Simulation summary

formula, space group, case, measured, theory, remark, result
La2HfZrGe2, Immm, -, -, GGA-PBEsol, without LO-TO splitting, highest Γ-point phonon frequency 200 1/cm
rhombohedral Hg2Zn3S5, "R3m, no. 160", "ε_[11-20] = -1%, uniaxial", -, PBE0, -, average volume per atom 22.1 Å^3/atom
tetragonal AuPd4, "I4/mmm, no. 139", -, -, optB88-vdW, -, N(E) within ~0.2 eV of EF 1.325 states/eV per atom
orthorhombic Mg2Zn2S3Te, "Amm2, no. 38", "ε_[010] = -1.2%, uniaxial", -, GGA-PBEsol, -, strain energy per atom 0.674 meV/atom; uniaxial stress σ (positive in tension) -0.782 GPa
hexagonal NaBC, "P6_3/mmc, no. 194", -, -, HSE, doubtful: it includes the strain energy of another functional's geometry, ΔHf -0.06 eV atom⁻¹
θ-TaN, "P-6m2, no. 187", +1.5% biaxial strain parallel to (10-10), -, PET-MAD-S 1.6 (machine-learned potential), -, strain energy per atom 9.680 meV/atom; avg. in-plane stress (+ = tension) 9.271 GPa
rhombohedral Cs3Ga3Sb2AsH3, "R3, no. 146", -, -, r²SCAN, -, ΔHf -0.45 eV atom⁻¹
NiAs-type ScTe, "P6_3/mmc, no. 194", -, -, DFT-LDA, -, N(E) within ~0.2 eV of EF 0.750 states/eV per atom; average band velocity magnitude at EF 3.488 10⁵ m/s
BeTe, F-43m, +2.4% biaxial strain in the (110) plane, -, GGA-PBEsol, -, average volume per atom 22.9 Å^3/atom
Al2InGaPSb3, Amm2, -, -, r²SCAN, -, average volume per atom 28.3 Å^3/atom
orthorhombic B4P3N, "Imm2, no. 44", -, -, evGW@r2SCAN, -, calculated bandgap 1.11 eV
tetragonal BeAgAuGeS4, "I-4, no. 82", -, -, evGW0@PBEsol, -, calculated bandgap 1.40 eV
Al2SbAs, P4/mmm, -, -, WC, -, N(E) within ~0.2 eV of EF 0.523 states/eV per atom; average band velocity magnitude at EF 6.342 10⁵ m/s
orthorhombic Sc2SnO5, "Cmc2_1, no. 36", -, -, r²SCAN, without LO-TO splitting, highest Γ-point phonon frequency 696 1/cm
orthorhombic NbAl, "Cmcm, no. 63", -, -, r²SCAN, -, mass density 5.907 g/cc; average nearest-neighbour interatomic distance 2.580 Å; cell length a 3.441 Å; cell length b 10.12 Å; c lattice constant 3.870 Å; Al-site bond length averaged over the 2 nearest neighbours 2.483 Å
monoclinic RbNaNb2O6, "Pm, no. 6", -, -, r²SCAN, doubtful: the cell's symmetry or starting geometry may have kept it from a lower structure, "relative permittivity εr (electronic contribution, averaged over directions) 4.833"
rhombohedral Ag2HfWO6, "R-3, no. 148", at the lattice parameters of Na2HfWO6, -, TPSSh, -, calculated lowest direct band-gap energy E_dir 2.458 eV
15R-ZnS, -, "ε_[11-20] = +2.4%, uniaxial", "unstrained ZnS (15-layer polytype, R3m): volume = 19.85 Å³/atom (diffraction)", Stillinger-Weber (force field), -, average volume per atom 19.9 Å^3/atom
trigonal SrCaNBr, "P-3m1, no. 164", -, -, rev-vdW-DF2, -, ΔHf -1.58 eV atom⁻¹
orthorhombic GeClI, "Pnma, no. 62", -, -, rVV10, -, calculated bandgap 2.37 eV
Pb3SnS2Se2, Cmmm, at 2 GPa, -, DFT-LDA, without LO-TO splitting, highest Γ-point phonon frequency 227 1/cm
pyrochlore Lu2V2O7, "Fd-3m, no. 227", -, "ordered moment = 0.97 μB (powder, for V, 5 K, SQUID saturation moment per V)", GGA-PBEsol, -, N(E) within ~0.4 eV of EF 0.479 states/eV per atom; electron spin polarization in an energy window around EF 97.79 %; maximum local spin moment 0.865 μ_B
cubic KBaBi, "F-43m, no. 216", -, -, PET-OMat-S+D3(BJ) (machine-learned potential), -, modulus of rigidity (Hill average) 6.13 GPa; Young's modulus (Voigt–Reuss–Hill average) 16.71 GPa; C11 31.17 GPa; C12 14.86 GPa; C44 5.06 GPa; Poisson's ratio (Hill) 0.363
rhombohedral Mg2LaTaSe6, "R-3, no. 148", -, -, GGA-PBEsol, without LO-TO splitting, highest Γ-point phonon frequency 241 1/cm